## CdZnPbGeO6 (space group R3, No. 146)
HSE06@PBE results
calculated Eg (direct): 2.154 eV

## wurtzite gallium arsenide
DFT (PBE) results
remark: doubtful: the gap is so narrow that the bands may be crossed or inverted
calculated Eg (direct): 0.090 eV
lab value: GaAs (F-43m): band gap = 1.43 eV (bulk)

## baddeleyite-type titanium dioxide, +1.5% shear strain between [001] and [010]
DFT (PBE) results
calculated Eg (direct): 2.398 eV
lab value: unstrained TiO2 (anatase, I41/amd): smallest direct gap = 3.98 eV (experiment quoted from earlier work)

## SnGe2Si3N8 (space group C2/m, No. 12), +2.4% uniaxial strain along [100]
HSE06@PBE results
calculated Eg (direct): 2.260 eV

## Lu2ScInN4 (space group I-4m2), -2.25% biaxial strain in the (110) plane, other dimensions held
DFT-LDA results
calculated Eg (direct): 0.336 eV

## zinc-blende SiGe (space group F-43m), +1.2% biaxial strain in the (110) plane
GW (G₀W₀@PBEsol) results
calculated Eg (direct): 2.212 eV

## MgCdZn4O6 (space group P3m1, No. 156), +1.5% uniaxial strain along [1-100], other dimensions held
DFT (PBEsol) results
calculated Eg (direct): 0.292 eV

## Ge2SbInSe5 (space group P3m1, No. 156)
hybrid DFT (HSE06) results
calculated Eg (direct): 0.171 eV

## CsO3Cl (space group R3m, No. 160), -0.75% biaxial strain in the (11-20) plane
PBE0@PBE results
calculated Eg (direct): 7.835 eV

## monoclinic HfO2 (space group P21/c), at 7.5 GPa
HSE06@PBE results
calculated Eg (direct): 6.285 eV
lab value: HfO2 (monoclinic, P21/c) at ambient pressure: smallest direct gap = 5.61 eV (powder, 300 K, diffuse reflectance)

## cubic lead titanate (space group Pm-3m, No. 221)
optB88-vdW results
calculated Eg (direct): 1.705 eV

## Cd2SeTe (space group Pmn21, No. 31)
DFT-LDA results
remark: doubtful: the gap is so narrow that the bands may be crossed or inverted
calculated Eg (direct): 0.110 eV

## CsP4F13 (space group I-4), -2.25% uniaxial strain along [001], other dimensions held
DFT (PBE) results
calculated Eg (direct): 4.798 eV

## gallium nitride (space group P63/mmc, No. 194)
HSE06@PBE results
calculated Eg (direct): 2.833 eV
lab value: GaN (wurtzite, P63mc): band gap = 3.4 eV (optical)

## Ce3ZrO8 (space group P4/mmm, No. 123), started as P4/mmm
hybrid DFT (HSE06) results
calculated Eg (direct): 3.670 eV

## γ-Zn3P2O8 (space group P21/c), +2% uniaxial strain along [010], other dimensions held
DFT (PBEsol) results
calculated Eg (direct): 3.655 eV

## Cs2PbSnBr6 (space group P4/mmm), +1.2% biaxial strain in the (110) plane
PBE0 results
calculated Eg (direct): 2.498 eV

## BiAl3O6 (space group Cm, No. 8)
DFT (PBE) results
calculated Eg (direct): 1.672 eV

## β-lithium phosphate (space group Pmn21, No. 31)
TPSS results
calculated Eg (direct): 6.228 eV
lab value: Li3PO4 (γ, Pnma): band gap = 8.0 eV (single crystal)

## Mg3CdN2I2 (space group Cmm2), +1.6% uniaxial strain along [010]
DFT (PBEsol) results
calculated Eg (direct): 0.983 eV

## Ga2SeS, sheet
DFT (r2SCAN) results
calculated Eg (direct): 2.648 eV

## SnSi5Ge6 (space group C2, No. 5)
DFT (PBEsol) results
calculated Eg (direct): 0.479 eV

## InGaN2 (space group P-4m2, No. 115), -3% biaxial strain in the (001) plane
GW (G₀W₀@PBE) results
calculated Eg (direct): 0.713 eV
lab value: In0.5Ga0.5N (alloy, wurtzite, P63mc): band gap = 1.75 eV (film, 295 K, optical absorption)

## Sb3GaSe4Te2, nanosheet
PBE0@PBE results
calculated Eg (direct): 1.545 eV

## TiSi2C3 (space group P3m1, No. 156)
DFT-LDA results
calculated Eg (direct): 1.126 eV

## In6TeSe2S3 (space group Cm), -3.6% uniaxial strain along [100]
DFT-LDA results
calculated Eg (direct): 0.388 eV

## WMoSTe3 (space group P3m1)
DFT (r2SCAN) results
calculated Eg (direct): 0.445 eV

## HfPt2SSe5, nanosheet, -1% uniaxial strain along a shortest lattice vector
HSE06@PBE results
calculated Eg (direct): 1.716 eV

## Al4Te2SeS (space group P3m1, No. 156)
HSE06@PBE results
calculated Eg (direct): 1.915 eV

## CdZn4Te5 (space group I-4m2, No. 119)
B3LYP results
calculated Eg (direct): 1.923 eV

## SnGeO3 (space group C2/m, No. 12), +0.75% biaxial strain in the (001) plane
r²SCAN+rVV10 results
calculated Eg (direct): 1.196 eV

## Pb2ZrSnO6 (space group Pmm2, No. 25), -1% biaxial strain in the (001) plane
DFT (PBE) results
calculated Eg (direct): 2.263 eV